Q: What does DFT-PBE give for MgTe₃Zn₂ [Imm2, #44]?
A: The atomic volume is 31.0 Å3/atom.

Q: What does PBE0@PBE give for GeSi2N4 [Pm] (+1.6% biaxial strain in the (001) plane, other dimensions held)?
A: The calculated band-gap energy is 5.38 eV.

Q: What does GFN1-xTB (tight binding) give for Ge₃Si₂Sn [Imm2, #44] (under uniaxial strain of -2% in the [010] direction)?
A: The energy relative to the unstrained structure is 3.026 meV per atom and the uniaxial stress (tension positive) is -2.004 GPa.

Task: estimate the DFT-PBE result for KCuZrS3 [Cmcm] (+2% biaxial strain in the (100) plane) (remark: doubtful).
Answer: harmonic average of the effective mass of holes over crystal directions 0.553 m₀

Q: What does PET-OMat-S (machine-learned potential) give for Ga₃InN₄ [P3m1, #156] (under uniaxial strain of -3% in the [0001] direction)?
A: The atomic volume is 12.6 Å3/atom.

Q: What does DFT-PBEsol give for MoN₂Ti [P6̄m2, #187] (under biaxial strain of -1.5% in the (0001) plane)?
A: The atomic volume is 9.5 Å3/atom.

Q: What does DFT-PBE give for a sheet of SnSb2Te4 (+1.6% biaxial strain in its plane)?
A: The avg. NN distance rNN is 3.095 angstrom, the out-of-plane distance between the outermost atoms is 10.96 angstrom, the minimum first-shell distance around Te is 3.031 angstrom and the largest Te–ligand distance in the first coordination shell is 3.223 angstrom.

Q: What does DFT-PBEsol give for a 2D form of GaS?
A: The electron affinity is 3.76 eV.

Q: What does MACE-MPA-0+D3(BJ) (machine-learned potential) give for Na4RuIrO6 [C2] (+1.5% uniaxial strain along [100], other dimensions held)?
A: The energy relative to the unstrained structure is 1.450 meV per atom and the uniaxial stress (tension positive) is 2.698 GPa.

Task: estimate the DFT-PBEsol result for O₄TaV [I4̄m2, #119] (spins antiparallel between neighbouring (001) planes).
Answer: ρ 6.780 g/cm3 and avg. NN distance rNN 1.975 angstrom

Q: What does PET-OMat-S (machine-learned potential) give for BrISn [P4/nmm, #129]?
A: The atomic volume is 36.8 Å3/atom.

Q: What does PBE+D3(BJ) give for HfSSe [P3m1, #156]?
A: The CBM effective mass is 0.50 m₀.

Q: What does DFT-PBE give for GeSi2O6 [C2] (+1.2% uniaxial strain along [001]) (remark: doubtful)?
A: The harmonic average of the effective mass of holes over crystal directions is 3.431 m₀.

Q: What does PBE0@PBE give for WO3 [R-3c] (on the lattice of TeO3)?
A: The calculated lowest direct band-gap energy E_dir is 3.788 eV.
Measurements on unstrained WO3 (P21/c) find a smallest direct gap of 3.5 eV (direct optical gap, photoelectrochemical).

Task: estimate the PET-OMat-S (machine-learned potential) result for MgO₆Si₂Zn [Cm, #8] (under uniaxial strain of -1% in the [010] direction).
Answer: energy relative to the unstrained structure 0.956 meV per atom and uniaxial stress (tension positive) -2.935 GPa

Task: estimate the PBE+D3(BJ) result for NbSnS2Se2 [P2/m] (-1.6% biaxial strain in the (100) plane) (remark: doubtful).
Answer: energy relative to the unstrained structure 4.831 meV per atom

Task: estimate the DFT-PBEsol result for Ge₅N₈Sn [R3̄m, #166] (under biaxial strain of -2.4% in the (112̄0) plane) (remark: doubtful).
Answer: harmonic average of the effective mass of holes over crystal directions 1.068 m₀

Task: estimate the DFT-PBE result for O₂PbSr [R3̄m, #166] (at a pressure of 4 GPa).
Answer: bulk modulus K 104 GPa

Task: estimate the PBE+D3(BJ) result for PtS₄Zr [P2/m, #10] (+4.5% shear deformation between [010] and [001]).
Answer: avg. NN distance rNN 2.447 angstrom, minimum first-shell distance around Zr 2.542 angstrom and largest Zr–ligand distance in the first coordination shell 2.568 angstrom

Q: What does PET-MAD-S 1.6 (machine-learned potential) give for Hf4CN2 [I4/mmm]?
A: The shear modulus (VRH average) is 147.3 GPa, the Young's modulus (Voigt–Reuss–Hill average) is 351.7 GPa, the C11 is 440.4 GPa, the C12 is 81.51 GPa, the C13 is 77.12 GPa and the C33 is 373.5 GPa.

Q: What does PBEsol+D3(BJ) give for MgGeN2 [R3m] (remark: doubtful: the gap is so narrow that the bands may be crossed or inverted)?
A: The calculated lowest direct band-gap energy E_dir is 0.130 eV.
As measured, MgGeN2 (Pna21) has a band gap of 4.28 eV (film, optical transmittance).

Task: estimate the r²SCANh result for GaInLa₂O₆ [P4/mmm, #123].
Answer: calculated band-gap energy 2.87 eV

Q: What does r²SCAN+D3(BJ) give for 1T-Se₂Ti (at a pressure of 1.5 GPa)?
A: The a is 3.513 angstrom, the c lattice constant is 5.875 angstrom, the ρ is 5.443 g/cm3, the avg. NN distance rNN is 2.536 angstrom, the minimum first-shell distance around Ti is 2.536 angstrom and the largest Ti–ligand distance in the first coordination shell is 2.536 angstrom.
When Se2Ti (P-3m1) at ambient pressure is measured, a = 3.54 Å. When Se2Ti (hexagonal, P-3m1) at ambient pressure is measured, the density is 5.26 g/cm³.

Task: estimate the MACE-MPA-0 (machine-learned potential) result for CdMg₃O₄ [Pm3̄m, #221].
Answer: longitudinal sound velocity vl (polycrystalline) 7.211 km s⁻¹, S-wave velocity of the polycrystalline material 4.075 km s⁻¹ and elastic-constant Debye temperature TD 607.6 K